First-principles data

| crystal | space group | system | theory | result | experiment |
|---|---|---|---|---|---|
| antiperovskite Sr3PbO | Pm-3m, cubic | (110) plane strained biaxially by +2% | r2SCAN | mean atomic volume 28 Å³/atom | unstrained Sr3PbO (Pm-3m): volume = 27.32 Å³/atom (diffraction) |
| Mg4ZnO5 | R-3m | at 6 GPa | rigid-ion Morse (force field) | mean atomic volume 9 Å³/atom | - |
| CuAu-I-type MnNi | - | - | SOGGA11 | DOS near E_F (about ±0.2 eV) 0.804 states/eV per atom; Fermi velocity averaged over the Fermi surface 3.306 10⁵ m/s; near-E_F spin polarization -56.27 %; maximum site-projected spin moment 3.528 Bohr magnetons | - |
| Mg2HfPt3 | P4/mmm, tetragonal | - | HSE06 | mean atomic volume 17 Å³/atom | - |
| ordered Ta5Mo0.5W0.5 | C2/m, monoclinic | (001) plane strained biaxially by -1.5% | PBEsol | DOS near E_F (about ±0.4 eV) 1.079 states/eV per atom; total energy per atom referenced to zero strain 7.317 meV atom⁻¹; mean in-plane stress σ_∥ (positive = tensile) -4.804 GPa | - |
| CaYAgIn | F-43m, cubic | - | PBEsol | DOS near E_F (about ±0.2 eV) 0.551 states/eV per atom; Fermi velocity averaged over the Fermi surface 5.288 10⁵ m/s; G_H 24.37 GPa; E_Hill 63.86 GPa; C11 70.65 GPa; C12 48.83 GPa | - |
| MgIn2P2 | R-3m, rhombohedral | - | vdW-DF-cx | DOS near E_F (about ±0.2 eV) 0.077 states/eV per atom | - |
| MgZr3N | Pm-3m, cubic | - | vdW-DF | mean atomic volume 19 Å³/atom | - |